Q: What does DFT-r2SCAN give for a (100) slab of NiPtSi₂ in Pmn2₁ (3.5 Å thick layer) (remark: doubtful: it includes the strain energy of another functional's geometry)?
A: The specific surface energy is 1.74 J m⁻².

Task: estimate the DFT (LDA) result for a neutral In-site vacancy (site 1 of 2) in AlAs₃GaIn in Pmm2 (24-atom supercell).
Answer: calculated widest DOS gap near the Fermi level EF 0.304 eV and calculated energy of the lowest unoccupied state relative to the highest occupied state 0.000 eV

Task: estimate the DFT-PBE result for a (112̄0) slab of Cd₂Te₃Zn in P3m1 (6.9 Å thick layer).
Answer: conduction band minimum below the vacuum level 3.76 eV

Task: estimate the SevenNet-0 (machine-learned potential) result for a neutral Al-site vacancy (next to 4 Al, 6 Ta and 2 Ti) in Al₂TaTi in Amm2 (24-atom host supercell, chemical potentials taken from the elemental phases).
Answer: energy of formation 2.79 eV

Task: estimate the DFT-PBEsol result for η-N₃Ta₂ in Pnma.
Answer: volume 9.8 Å^3/atom

Q: What does DFT-r2SCAN give for a (100) slab of CdKSb in P4/nmm (19.2 Å thick layer)?
A: The calculated band gap Eg is 0.51 eV.

Task: estimate the DFT-r2SCAN result for a film, in (110) orientation, of GaSb (gallium antimonide) (thickness ≈ 9 Å).
Answer: conduction band minimum below the vacuum level 3.92 eV

Q: What does PBE+D3(BJ) give for a free-standing 2D crystal of CuO₂Sn in P4mm (1L)?
A: The formation energy from the elements is -0.69 eV/atom.

Task: estimate the DFT-PBEsol result for In substituting for Ge in GeSn7 in P-43m (1 in 4).
Answer: N(E) within ~0.4 eV of EF 0.146 states/eV per atom

Q: What does DFT-HSE06 give for a free-standing 2D crystal of 3R-tungsten disulfide (2-layer stack) (remark: doubtful)?
A: The ionization potential (IP) is 5.62 eV.
When WS2 (R3m) is measured, the ionisation energy is 5.74 eV (film, 1 layer).

Q: What does r2SCAN+rVV10 give for a (101) slab of NiRu in P4/mmm (10.5 Å thick layer)?
A: The work function φ is 5.22 eV.

Task: estimate the PBE+D3 result for a Ge-for-In substitution in β-indium monoselenide (substituted fraction x = 1/16) (remark: doubtful: the moment doesn't fit the electron count, so bands are partly filled on this k-mesh).
Answer: total spin magnetic moment of the cell 0.767 Bohr magnetons and highest spin magnetic moment among all atomic sites 0.153 Bohr magnetons

Task: estimate the DFT-PBEsol result for tetragonal lanthanum dicarbide.
Answer: N(E) within ~0.2 eV of EF 0.332 states/eV per atom and mean Fermi speed 7.460 10⁵ m/s

Q: What does r2SCAN+D3(BJ) give for Mo₃NbSe₈ in Pmm2?
A: The volume is 20.8 Å^3/atom.

Q: What does DFT-r2SCAN give for a (100) slab of AgAs₂CuS₂ in Pmn2₁ (7.8 Å thick layer) (remark: doubtful: it includes the strain energy of another functional's geometry)?
A: The specific surface energy is 0.42 J m⁻².

Q: What does DFT-r2SCAN give for a Sn-for-P substitution (site 2 of 2) in Al₄AsP₃ in Amm2 (substituted fraction x = 1/18)?
A: The total spin magnetic moment of the cell is 1 Bohr magnetons and the highest spin magnetic moment among all atomic sites is 0.119 Bohr magnetons.

Task: estimate the DFT-r2SCAN result for a neutral Ge-site vacancy (site 2 of 2) in Ge₃O₈Si in P2/m (48-atom host supercell, chemical potentials taken from the elemental phases).
Answer: energy of formation 12.42 eV

Q: What does r2SCAN+rVV10 give for a free-standing 2D crystal of BiGeInTe₄ (at an in-plane biaxial strain of +1%) (remark: doubtful)?
A: The conduction band minimum below the vacuum level is 4.59 eV.

Task: estimate the DFT-PBEsol result for a neutral In-on-P antisite (site 2 of 4) in In3GaP4 in R3m (32-atom cell, from the pure elements) (remark: doubtful).
Answer: energy of formation 2.15 eV

Q: What does revPBE give for C₃HfTa₂ in P3̄m1?
A: The N(E) within ~0.2 eV of EF is 0.267 states/eV per atom.

Q: What does DFT-r2SCAN give for Al3InGa2Te4S4 in Pm (remark: doubtful: it includes the strain energy of another functional's geometry)?
A: The ΔH_mix relative to In₂GaTe₂S₂ (Pm) and Al₂GaTe₂S₂ (Pm) is 5.831 meV atom⁻¹.

Q: What does DFT-PBE give for InSbTe3 in Cc?
A: The calculated lowest direct band-gap energy E_dir is 0.715 eV.

Task: estimate the PBE+D3(BJ) result for w-indium nitride.
Answer: volume 16.0 Å^3/atom
When it is measured, the volume is 15.39 Å³/atom (diffraction).

Q: What does optB86b-vdW give for a film, in (001) orientation, of MoSi₂ (molybdenum disilicide) (t ≈ 8 Å, outermost Si atoms replaced with Al)?
A: The work function φ is 3.49 eV.